Computed values

MnS2 (P-3m1) by r²SCAN+rVV10 -> magnetic moment 1.00 μB/atom
CdCN<sub>2</sub> (R-3m), +1% equibiaxial strain in (0001) by r²SCAN -> energy relative to the unstrained cell 1.104 meV/atom, mean in-plane stress, positive in tension 1.317 GPa
SeO3 (P6322) by TM -> volume 9.3 Å³/atom [experiment: SeO3 (P-421c): volume 15.32 Å³/atom (diffraction)]
Nb<sub>3</sub>WS<sub>8</sub> (C2/m) by LDA -> density of states within about 0.4 eV of the Fermi level 0.481 states/eV per atom
Ag<sub>2</sub>LiGaF<sub>6</sub> (Fm-3m) by SevenNet-0 (machine-learned potential) -> volume 12.6 Å³/atom
IrSbS (Pca2<sub>1</sub>) by r²SCAN -> lowest optical phonon at the zone centre (negative if imaginary) 109.5 cm⁻¹, mean lattice thermal conductivity at 300 K 21.44 W/(m K), mean lattice thermal conductivity at 300 K with a single isotope of each element 21.79 W/(m K)
Rb2Ca2AsSb (P4mm) by PBEsol+D3(BJ) -> volume 34.6 Å³/atom
GaSc<sub>3</sub>InN<sub>5</sub> (Imm2) by r²SCAN -> lowest optical phonon at the zone centre (negative if imaginary) -75.98 cm⁻¹
Na2ScBO4 (I-4) by optPBE-vdW -> volume 12.1 Å³/atom
ScZr<sub>2</sub>Ge<sub>6</sub> (P6/mmm) by AM05 (remark: doubtful: it includes the strain energy of another functional's geometry) -> formation energy -0.24 eV/atom
Y<sub>6</sub>Zn<sub>2</sub>Al<sub>3</sub>In (I4mm) by PET-OMat-S (machine-learned potential) -> shear modulus (Hill average) 32.23 GPa, Young's modulus (Hill average) 82.20 GPa, highest zone-centre vibration of the computed cell 257.5 cm⁻¹, energy of mixing from Y3ZnAl2 and Y3ZnIn2 in the P4/mmm structure 6.419 meV/atom, Poisson's ratio (Hill average) 0.275, longitudinal speed of sound in a polycrystal 4.559 km/s
In<sub>4</sub>BP<sub>5</sub> (R3m) by rMS-RPBEl (remark: doubtful: it includes the strain energy of another functional's geometry) -> formation energy 0.02 eV/atom
MgY<sub>2</sub>Ir<sub>2</sub> (Immm), under 1.5 GPa pressure by r²SCAN+SOC -> density of states within about 0.2 eV of the Fermi level 0.453 states/eV per atom
LaAlSe<sub>2</sub> (Pmn2<sub>1</sub>) by PBEsol -> volume 23.4 Å³/atom
FrAu<sub>3</sub>SeS (Cm) by r²SCAN0 (remark: doubtful: it includes the strain energy of another functional's geometry) -> energy of mixing from FrAu3Se2 and FrAu3S2 in the P-3m1 structure 2.343 meV/atom
IrZn<sub>2</sub> (P-62m) by SG4 -> density of states within about 0.2 eV of the Fermi level 0.473 states/eV per atom